Calculated properties

[PBEsol] Al5GaN3P3 (space group No. 8): me* = 0.26 mₑ
[GW (G₀W₀@PBE)] HfSnS4 (space group P3m1), +2.25% shear strain between [1-100] and [11-20]: calculated minimum direct band gap = 2.579 eV
[r2SCAN] VNb3C3Si (space group No. 156): DOS within ~0.4 eV of EF = 0.472 states/eV per atom
[WC] cubic PbTiO3 (space group Pm-3m), at 4 GPa: volume = 12 A^3/atom [experiment: PbTiO3 (P4mm) at ambient pressure: volume 12.66 Å³/atom (90 K, diffraction)]
[MACE-MPA-0 (machine-learned potential)] NbAg3 (space group Pm-3m) (remark: without LO-TO splitting): maximum zone-center phonon frequency (no LO-TO splitting) = 146 1/cm
[MS2] CdMg5O6 (space group No. 12): volume = 10 A^3/atom
[PBE] VBiO4 (space group No. 115): mass per unit volume = 7.247 g/cm³, average nearest-neighbor distance ⟨dNN⟩ = 2.043 Å, cell parameter a = 3.469 Å, c-axis length = 6.168 Å, average distance from the V site to its 4 nearest neighbors = 1.878 Å [experiment: VBiO4 (pucherite, Pbcn): density 6.69 g/cm³]
[MACE-MPA-0+D3(BJ) (machine-learned potential)] Sn4Se5S3 (space group No. 8), +1.5% uniaxial strain along [001]: elastic strain energy = 0.427 meV/atom, uniaxial tensile stress (negative in compression) = 0.368 GPa